Calculated properties

At the r2SCAN+rVV10 level, a sheet of SnAsSe shows an EA of 4.05 eV. According to MACE-MPA-0+D3(BJ) (machine-learned potential), AlGa2O6Sc (space group Cm, monoclinic) has an E_form of -2.70 eV per atom. According to PET-OMat-S (machine-learned potential), Si7C (space group P-43m) has a volume per atom of 17.5 Å3/atom. At the WC level, AlAsInP (space group R3m, rhombohedral) (+2% equibiaxial strain in (0001), other strain components zero) shows a calculated energy gap of 0.57 eV. At the DFT-r2SCAN level, HfSe2SnTe2 (space group C2, monoclinic) (uniaxial ε_[100] = +1.5%, ε⊥ = 0) shows an electron effective mass m* of 0.54 mₑ. According to DFT-PBEsol, Br2CsISn (space group Amm2, orthorhombic) has a cell parameter a of 6.184 Å, a b of 8.134 Å, a c of 8.135 Å, a ρ_calc of 4.370 g/cc, a mean NN distance of 3.156 Å and a shortest Cs–neighbor distance in the first coordination shell of 4.066 Å. Experimentally, ZrO2 (phase not stated) has a static permittivity of 25 (gate dielectric). According to DFT-PBE, rutile-type zirconium dioxide (-2.4% (100) biaxial strain) has a static relative permittivity of 36.1. At the SevenNet-0+D3(BJ) (machine-learned potential) level, CdMg2S3SeZn (space group Cm, monoclinic) (+1.2% (001) biaxial strain) shows a volume per atom of 23.2 Å3/atom. Experiment gives InP (F-43m) a highest zone-centre phonon of 304 cm⁻¹ (at room temperature, by Raman scattering, on a single crystal). At the DFT-PBEsol level, wurtzite indium phosphide (uniaxial ε_[1-100] = +1.6%, ε⊥ = 0) (remark: without LO-TO splitting) shows a highest Γ-point phonon frequency of 320 cm^-1. At the DFT-r2SCAN level, NbO4W (space group P-6m2, hexagonal) (remark: doubtful: it includes the strain energy of another functional's geometry) shows an E_form of -2.14 eV per atom. Experimentally, Ag (Fm-3m) has a volume of 17.06 Å³/atom (diffraction). According to DFT-PBE, Ag (space group Im-3m) has a volume per atom of 18.0 Å3/atom. At the DFT-PBE level, Mn4PdPt (space group R-3m, rhombohedral) (remark: not the ground state) shows an E_form of 0.31 eV per atom. According to DFT-PBE, α-zinc phosphide (space group P42/nmc, tetragonal) (-0.8% (001) biaxial strain) has an electron effective mass m* of 0.15 mₑ. According to DFT (LDA), Ge3Pb (space group Cmcm, orthorhombic) has an arithmetic mean of the Voigt and Reuss shear moduli of 26.85 GPa, an isotropic Young's modulus in the Voigt–Reuss–Hill (VRH) scheme of 69.14 GPa, a Voigt-Reuss-Hill Poisson ratio ν_VRH of 0.288, a polycrystalline longitudinal elastic wave velocity vl of 3.696 km/s, a polycrystalline shear wave velocity of 2.018 km/s and a Debye temperature ΘD from the average sound velocity of 224.0 K. According to DFT-r2SCAN, Hf3O8Ti (space group P-43m, cubic) has a static relative permittivity of 29.4. At the DFT-PBEsol level, F12GaRb4V (space group P-3m1, trigonal) (remark: doubtful) shows a static relative permittivity of 6.8. At the PBE0@PBE level, Cd2Te3Zn (space group Cmc21, orthorhombic) (+2% (010) biaxial strain) shows a calculated energy gap of 2.09 eV. Experimentally, Ta (Im-3m) has a plasma energy of 7.2 eV (295 K, Drude fit). According to DFT-PBE, Ta (space group Im-3m) has a N(E) within ~0.2 eV of EF of 1.305 states/eV per atom, an average vF of 6.114 10⁵ m/s, a direction-averaged Drude plasma frequency of 9.053 eV and a ⟨ρλ⟩ (orientational average) of 4.142 10⁻¹⁶ Ω m². According to PET-OMat-S (machine-learned potential), Cd2HgSSe2 (space group Imm2, orthorhombic) has an arithmetic mean of the Voigt and Reuss shear moduli of 14.85 GPa, an isotropic Young's modulus in the Voigt–Reuss–Hill (VRH) scheme of 40.18 GPa, a Voigt-Reuss-Hill Poisson ratio ν_VRH of 0.353, a polycrystalline longitudinal elastic wave velocity vl of 3.332 km/s, a polycrystalline shear wave velocity of 1.587 km/s and a Debye temperature ΘD from the average sound velocity of 173.2 K. At the DFT-r2SCAN level, AuPt2 (space group P-3m1, trigonal) shows a N(E) within ~0.2 eV of EF of 1.136 states/eV per atom and an average vF of 4.181 10⁵ m/s. According to SevenNet-l3i5+D3(BJ) (machine-learned potential), AsCs2SeY (space group P-6m2, hexagonal) (+2% (0001) biaxial strain) has a volume per atom of 45.2 Å3/atom. At the DFT-PBE level, Al2CoRh (space group P4/mmm, tetragonal) shows a cell parameter a of 4.144 Å, a c of 2.946 Å, a ρ_calc of 7.083 g/cc, a mean NN distance of 2.542 Å, a shortest Al–neighbor distance in the first coordination shell of 2.542 Å and a longest center-to-vertex distance in the Al coordination polyhedron of 2.542 Å. At the DFT-r2SCAN level, HgPt3 (space group Pm-3m, cubic) (+1.6% (111) biaxial strain) shows a N(E) within ~0.2 eV of EF of 0.925 states/eV per atom, an average vF of 4.083 10⁵ m/s, a total energy per atom referenced to zero strain of 3.891 meV per atom and an average in-plane normal stress (+ tensile, − compressive) of 2.438 GPa. At the MEAM (force field) level, C3Si (space group R3m, rhombohedral) (+1.5% equibiaxial strain in (0001), other strain components zero) shows a total energy per atom referenced to zero strain of 6.323 meV per atom and an average in-plane normal stress (+ tensile, − compressive) of 9.021 GPa.